NaAu2TaSe4 (space group P-42m) | hybrid DFT (HSE06) | calculated least direct gap 2.08 eV
LiGd2AuO6 (space group P21/c) | DFT (PBE) | density 8.42 g/cm³ | energy above competing phases 51 meV/atom | cohesive energy 5.13 eV/atom
MgSn (space group Fm-3m) | DFT (r2SCAN) | energy of formation 0.14 eV/atom
Ba3In2O6 (space group I4/mmm) | hybrid DFT (HSE06) | net moment 0.00 μB/atom
lead(II) orthovanadate (Pb3V2O8) (space group C2) | DFT (PBE) | net moment 0.00 μB/atom
Ba3Fe2O5Te (space group P4/mmm) | DFT (r2SCAN) | net moment 0.00 μB/atom
NaCoRuCl6 (space group P312) | r2SCAN+U+rVV10 | density 3.32 g/cm³ | energy above competing phases 19 meV/atom
LaTaO4 (space group Cmc21) | DFT (r2SCAN) | volume 13.7 Å³/atom; vs lab value: volume 13.63 Å³/atom (diffraction)